Computed values

In2AlGaSe6 (R3m) (superlattice with 1/1 periodicity) was studied in DFT-LDA, where its hole conductivity effective mass (directional harmonic mean) equals 0.620 mₑ.
YScTa2Ir4Sb4 (P21) (superlattice with 2/2 periodicity) was studied in DFT (r2SCAN) (remark: doubtful: the result may have an error that comes from the set-up or the analysis), where its hole conductivity effective mass (directional harmonic mean) equals 0.673 mₑ.
Within HSEsol, FrKAgAuTe2 (P3m1) (superlattice with 1/1 periodicity) (remark: doubtful: the gap is so narrow that the bands may be inverted) is found to have a hole conductivity effective mass (directional harmonic mean) of 0.048 mₑ.
Within DFT (r2SCAN), Ge2HfZrO6 (Pm) (superlattice with 1/1 periodicity) (remark: doubtful) is found to have a hole conductivity effective mass (directional harmonic mean) of 1.960 mₑ.
YScN2 (P4/mmm) (1 + 1 superlattice) was studied in MS-B86bl, where its hole conductivity effective mass (directional harmonic mean) equals 0.357 mₑ.
K2AlInSb2 (P21/m) (superlattice with 4/4 periodicity) was studied in DFT (r2SCAN), where its hole conductivity effective mass (directional harmonic mean) equals 0.487 mₑ.
Within DFT (r2SCAN), CsKRbAu3As2 (R3m) (superlattice with 1/1 periodicity) is found to have a hole conductivity effective mass (directional harmonic mean) of 0.590 mₑ.
CsGeClBr2 (P4mm) was studied in DFT (r2SCAN), where its hole conductivity effective mass (directional harmonic mean) equals 0.073 mₑ.
Within PBEsol+D3(BJ), La2AgAuO4 (P2) (superlattice with 2/2 periodicity) is found to have a hole conductivity effective mass (directional harmonic mean) of 0.766 mₑ.
AlGaTe3 (Imm2) (superlattice with 1/1 periodicity) was studied in SOGGA, where its hole conductivity effective mass (directional harmonic mean) equals 0.284 mₑ and its optical transition energy (median) equals 4.177 eV.
WMoAsPBr2 (P3m1) (superlattice with 1/1 periodicity) was studied in r2SCAN+D3(BJ), where its hole conductivity effective mass (directional harmonic mean) equals 6.345 mₑ.
Within TM, Ge2InGaBi2Se2 (P3m1) (superlattice with 1/1 periodicity) is found to have a hole conductivity effective mass (directional harmonic mean) of 0.300 mₑ.
Within DFT (PBEsol), AgFeCl3I (P1) is found to have a hole conductivity effective mass (directional harmonic mean) of 1.068 mₑ and a maximum local spin moment of 3.573 Bohr magnetons.
In3GaTeSeS2 (Pm) (superlattice with 1/1 periodicity) was studied in PBEsol+D3(BJ), where its hole conductivity effective mass (directional harmonic mean) equals 0.425 mₑ.
Within DFT (PBEsol), MgYCuAs2 (P3m1) (remark: doubtful: the gap is so narrow that the bands may be inverted) is found to have a hole conductivity effective mass (directional harmonic mean) of 0.200 mₑ.
YLuBi2O8 (P-1) (superlattice with 2/2 periodicity) was studied in DFT (PBEsol), where its hole conductivity effective mass (directional harmonic mean) equals 2.688 mₑ, its Voigt–Reuss–Hill shear modulus equals 57.81 GPa, its aggregate Young's modulus Y (VRH) equals 152.4 GPa, its isotropic Poisson ratio (VRH) equals 0.318, its longitudinal wave velocity of the polycrystalline aggregate equals 4.981 km s⁻¹ and its aggregate shear-wave velocity V_S equals 2.573 km s⁻¹.
MgSiAsP (P-4) (superlattice with 2/2 periodicity) was studied in r2SCAN+D4, where its hole conductivity effective mass (directional harmonic mean) equals 0.322 mₑ.
Within DFT (PBEsol), BeAlGaTe4 (P1) (superlattice with 2/2 periodicity) is found to have a hole conductivity effective mass (directional harmonic mean) of 0.250 mₑ.
Within TPSS, 3R-copper(I) aluminate (remark: doubtful) is found to have a hole conductivity effective mass (directional harmonic mean) of 2.499 mₑ. As measured, CuAlO2 (R-3m) has a hole mass of 0.6 m_e (delafossite 3R, single crystal, in the basal plane, 300 K, ARPES).
Within DFT (PBEsol), SnGeSTe (R3m) (remark: doubtful) is found to have a hole conductivity effective mass (directional harmonic mean) of 0.183 mₑ.
K2ScInO4 (P-6m2) (superlattice with 2/2 periodicity) was studied in DFT (r2SCAN), where its hole conductivity effective mass (directional harmonic mean) equals 1.300 mₑ and its optical transition energy (median) equals 8.788 eV.
Sr3MgSe2S2 (P4mm) (4 + 4 superlattice) was studied in DFT (PBEsol), where its hole conductivity effective mass (directional harmonic mean) equals 0.492 mₑ.
Within DFT (PBEsol), TlRbLi2Te2 (P4mm) is found to have a hole conductivity effective mass (directional harmonic mean) of 0.437 mₑ.